[DD-RSH-CAM] scheelite-type LuVO4 in I4_1/a, No. 88: computed direct band gap = 5.549 eV; vs expt.: LuVO4 (I41/amd): band gap 3.79 eV (normal-incidence reflectance maximum)
[DFT (PBEsol)] BaMg2P2O8 in P-3, -3% biaxial strain in the (0001) plane: E_strained − E_unstrained = 9.983 meV atom⁻¹, direction-averaged in-plane stress σip (positive for tension) = -3.274 GPa
[CHGNet 0.3.0 (machine-learned potential)] Ag3CuRu2 in Amm2, No. 38, ε_biax = +1.5% in the (001) plane, all other strains zero: E_strained − E_unstrained = 7.406 meV atom⁻¹, direction-averaged in-plane stress σip (positive for tension) = 4.702 GPa
[r2SCAN meta-GGA] InBi in P4/mmm, No. 123, at p = 1 GPa: volumetric strain = -2.214 %
[AK13] Sn3O4 in P2_1/c, No. 14, +1.5% [001] uniaxial strain: me* = 0.67 m_e
[HSE06+D3] β-TeO2 in Pbca, No. 61, +1.6% [001] uniaxial strain: V/N = 15.9 Å³ per atom; vs expt.: unstrained TeO2 (Pbca): volume 15.36 Å³/atom (diffraction)
[r2SCAN meta-GGA] FeIr2Co in Pmmn, +2% biaxial strain in the (001) plane: mean density of states in a window of roughly ±0.2 eV centred on EF = 1.104 states/eV per atom, spin polarization around the Fermi energy = 15.06 %, highest spin moment of any atom = 2.954 μB
[OFR2] TiCo6Ge6 in P6/mmm, No. 191: mean density of states in a window of roughly ±0.4 eV centred on EF = 0.716 states/eV per atom
[DFT-LDA] CsK2InBr4 in I4/mmm, No. 139, at p = 1 GPa: computed direct band gap = 2.467 eV
[PET-OMat-S (machine-learned potential)] La2FeIr4Sn3 in P-4m2, No. 115: E_f = -0.49 eV/atom
[HSE06 hybrid DFT] Sr2Ca3Ir2 in C2/m, No. 12: bulk modulus K = 34 GPa
[r2SCAN+D3(BJ)] Ga5Al3Se7S in P3m1, No. 156: V/N = 24.2 Å³ per atom